Calculated properties

At the DFT (r2SCAN) level, AgPdY$_{2}$ (space group Fm$\bar{3}$m) shows a volume per atom of 22.6 Å³ per atom. According to r2SCAN+rVV10, LaFeO$_{3}$ (lanthanum ferrite) (space group P4mm) has a volume per atom of 11.9 Å³ per atom. As measured, LaFeO3 (Pnma) has a volume of 12.11 Å³/atom (diffraction). According to DFT (r2SCAN), ScPd2Ga4 (space group R-3m) (+1% uniaxial strain along [11-20]) has a volume per atom of 16.7 Å³ per atom. According to DFT (PBEsol), Zn$_{2}$HgCdS$_{4}$ (space group I$\bar{4}$2m) has a volume per atom of 22.0 Å³ per atom. According to DFT (r2SCAN), Pb3MgS4 (space group Pmm2) has a volume per atom of 25.4 Å³ per atom. At the MACE-MPA-0 (machine-learned potential) level, VNb2TiN4 (space group P3m1) shows a volume per atom of 10.1 Å³ per atom. At the DFT (r2SCAN) level, BaCaTi$_2$O$_6$ (space group Pmm2) shows a volume per atom of 12.3 Å³ per atom. At the PET-OMat-S (machine-learned potential) level, Ga$_{2}$InSb$_{3}$ (space group Imm2) shows a volume per atom of 32.1 Å³ per atom. According to DFT (r2SCAN), Ag$_{4}$Pd$_{2}$Ti (space group C2/m) has a volume per atom of 16.3 Å³ per atom. At the rev-vdW-DF2 level, Pt$_{5}$SSe$_{4}$Te$_{5}$ (space group P3m1) (+1% biaxial strain in the (0001) plane) shows a volume per atom of 22.4 Å³ per atom. According to DFT (PBEsol), B$_{6}$NP$_{4}$As (space group P3m1) (at 10 GPa) has a volume per atom of 10.4 Å³ per atom. At the TM level, η-Sn$_{4}$Au (space group Ccce) (started as Aea2) shows a volume per atom of 24.5 Å³ per atom. Measurements on Sn4Au (Aea2) find a volume of 24.84 Å³/atom (diffraction). According to N12, BiLaO$_{3}$ (space group C2/m) has a volume per atom of 18.0 Å³ per atom. According to DFT (PBEsol), Cu$_{7}$Ni$_{2}$ (space group Immm) has a volume per atom of 11.1 Å³ per atom. At the hybrid DFT (HSE06) level, AlGaPd$_{2}$Co$_{2}$Ti$_{2}$ (space group P$\bar{4}$m2) shows a volume per atom of 14.0 Å³ per atom. At the DFT (PBEsol) level, SrCd4Ge3 (space group P4/mmm) shows a volume per atom of 23.1 Å³ per atom.